{"formula": "trigonal In4P2BiSb", "sg": "P3m1, No. 156", "xc": "r²SCAN", "cell volume per atom [Å3/atom]": 31.0}
{"formula": "tetragonal ZrTa7", "sg": "P4/mmm, No. 123", "xc": "r²SCAN", "cell volume per atom [Å3/atom]": 18.6}
{"formula": "Al4PAs2Sb", "sg": "R3m", "xc": "r²SCAN", "cell volume per atom [Å3/atom]": 23.8}
{"formula": "Ni2CuSn", "sg": "I4/mmm", "case": "+2% biaxial strain in the (001) plane", "observed": "unstrained Ni2CuSn (Fm-3m): volume 13.05 Å³/atom (diffraction)", "xc": "r²SCAN+rVV10", "cell volume per atom [Å3/atom]": 12.8}
{"formula": "L12 NbRu3", "xc": "PET-OMat-S (machine-learned potential)", "cell volume per atom [Å3/atom]": 14.8}
{"formula": "tetragonal Si3Ge2Sn", "sg": "I-4m2, No. 119", "case": "at 1 GPa", "xc": "GFN1-xTB (tight binding)", "cell volume per atom [Å3/atom]": 23.8}
{"formula": "trigonal HfTi2Te6", "sg": "P-31m, No. 162", "case": "under biaxial strain of -1% in the (0001) plane", "xc": "rVV10", "cell volume per atom [Å3/atom]": 28.8}
{"formula": "cubic YPd4Ag", "sg": "F-43m, No. 216", "xc": "PET-OMat-S (machine-learned potential)", "cell volume per atom [Å3/atom]": 17.9}
{"formula": "orthorhombic AgPt3", "sg": "Pmmm, No. 47", "observed": "AgPt3 (Pm-3m): volume 14.83 Å³/atom (diffraction)", "xc": "PET-MAD-S 1.6 (machine-learned potential)", "cell volume per atom [Å3/atom]": 15.8}
{"formula": "Ga2AlIn2Sb5", "sg": "R3m", "xc": "MACE-MPA-0 (machine-learned potential)", "cell volume per atom [Å3/atom]": 32.3}
{"formula": "hexagonal Cu3Ag", "sg": "P-6m2, No. 187", "xc": "EAM (force field)", "cell volume per atom [Å3/atom]": 13.6}
{"formula": "tetragonal In2Al", "sg": "P4/mmm, No. 123", "xc": "r²SCAN", "cell volume per atom [Å3/atom]": 23.9}
{"formula": "rhombohedral Sb2Ga2AlN5", "sg": "R3m, No. 160", "xc": "r²SCAN", "cell volume per atom [Å3/atom]": 14.6}
{"formula": "tetragonal TiNiCo5", "sg": "P4/mmm, No. 123", "xc": "PET-OMat-S (machine-learned potential)", "cell volume per atom [Å3/atom]": 12.3}
{"formula": "cubic LiAg2AlF6", "sg": "Fm-3m, No. 225", "xc": "r²SCAN", "cell volume per atom [Å3/atom]": 11.0}
{"formula": "rhombohedral PbSn", "sg": "R-3m, No. 166", "xc": "PET-OMat-S (machine-learned potential)", "cell volume per atom [Å3/atom]": 40.2}
{"formula": "tetragonal Ti5Fe", "sg": "P4/mmm, No. 123", "xc": "LDA", "cell volume per atom [Å3/atom]": 14.7}
{"formula": "orthorhombic Ni2CuAl", "sg": "Pmmm, No. 47", "xc": "r²SCAN", "cell volume per atom [Å3/atom]": 11.3}
{"formula": "tetragonal IrRhPt10", "sg": "I4/mmm, No. 139", "xc": "SevenNet-0 (machine-learned potential)", "cell volume per atom [Å3/atom]": 15.5}
{"formula": "hexagonal ZrNi2Cu3", "sg": "P6/mmm, No. 191", "xc": "LDA", "cell volume per atom [Å3/atom]": 12.5}
{"formula": "cubic MgScZnSn", "sg": "F-43m, No. 216", "xc": "AM05", "cell volume per atom [Å3/atom]": 19.9}
{"formula": "Zr2VSi2Ge", "sg": "Cmmm", "xc": "HSE06", "cell volume per atom [Å3/atom]": 16.6}
{"formula": "trigonal In4Al2PSb5", "sg": "P3m1, No. 156", "case": "under biaxial strain of +1.5% in the (0001) plane", "xc": "HSE06", "cell volume per atom [Å3/atom]": 32.1}
{"formula": "orthorhombic Si7C", "sg": "Amm2, No. 38", "xc": "PBEsol", "cell volume per atom [Å3/atom]": 17.3}